Calculated properties

optB86b-vdW predicts that tetragonal SnBaTeIF (#129) has a volume per atom of 31.6 Å³ per atom.
r²SCAN+rVV10 predicts that Sr3Sn4As5 (P-3m1) has a volume per atom of 27.9 Å³ per atom.
r²SCAN+rVV10 gives orthorhombic cesium potassium indium fluoride (CsKIn2F6) (#31) a volume per atom of 19.3 Å³ per atom.
As measured, ZnSnF6 (R-3) has a volume of 13.55 Å³/atom (diffraction). DFT-r2SCAN predicts that rhombohedral ZnSnF6 (zinc hexafluorostannate) (#148) has a volume per atom of 13.3 Å³ per atom.
r²SCAN+rVV10 gives Sr2Bi2HfTa2O12 (Pc) a volume per atom of 13.6 Å³ per atom.
r²SCAN+rVV10 gives Ni11Ge3Se2 (I4/mmm) a volume per atom of 12.6 Å³ per atom.
DFT-r2SCAN predicts that Mg3Mo2Al18 (Fd-3m) has a volume per atom of 16.8 Å³ per atom.
r²SCAN+rVV10 predicts that Sc2Mg2Ru (I4/mmm) has a volume per atom of 20.4 Å³ per atom.
DFT-r2SCAN gives Zn2SnSiN4 (Pc) a volume per atom of 11.8 Å³ per atom.
DFT-HSE06 gives triclinic Ga9As8N (#1) a volume per atom of 21.3 Å³ per atom.
DFT-r2SCAN predicts that orthorhombic intermetallic ZrTa2Tl (#63) (no spin) has a volume per atom of 21.7 Å³ per atom.
DFT-r2SCAN gives trigonal scandium mercury carbide (Sc4Hg2C3) (#164) (no spin) a volume per atom of 16.5 Å³ per atom.
DFT-r2SCAN gives orthorhombic cerium platinum oxide (Ce4PtO9) (#69) a volume per atom of 13.3 Å³ per atom.
vdW-DF3-opt2 gives monoclinic Sn5Pb5Se9S (#8) a volume per atom of 27.6 Å³ per atom.
In experiments on MoTe2 (P63/mmc), the volume is 24.96 Å³/atom (diffraction). r²SCANh predicts that 2H-MoTe2 (P63/mmc) has a volume per atom of 26.7 Å³ per atom.
DFT-r2SCAN gives triclinic V5Zn6Li6SbO24 (#1) a volume per atom of 13.2 Å³ per atom.
r²SCAN+rVV10 gives trigonal Zn4Pt4La3Ba2K3C12 (#156) a volume per atom of 20.5 Å³ per atom.
Experimentally, SnCa3O (Pm-3m) has a volume of 22.59 Å³/atom (diffraction). r²SCANh gives antiperovskite SnCa3O (#221) a volume per atom of 22.4 Å³ per atom.
DFT-r2SCAN gives Mn2AlO6 (Cmmm) a volume per atom of 9.1 Å³ per atom.
DFT-r2SCAN predicts that triclinic Co2GeAs5 (#1) (no spin) has a volume per atom of 17.3 Å³ per atom.
DFT-r2SCAN predicts that orthorhombic hafnium titanium nitride (HfTi3N4) (#65) has a volume per atom of 10.1 Å³ per atom.
DFT-r2SCAN predicts that rhombohedral intermetallic Sr2Rh3 (#166) has a volume per atom of 23.1 Å³ per atom.
Experimentally, SbO(AsO4) (P212121) has a volume of 14.04 Å³/atom (diffraction). r²SCAN+rVV10 gives SbO(AsO4) (P4/n) a volume per atom of 11.5 Å³ per atom.
r²SCAN+rVV10 predicts that triclinic As4S29 (#1) has a volume per atom of 26.8 Å³ per atom.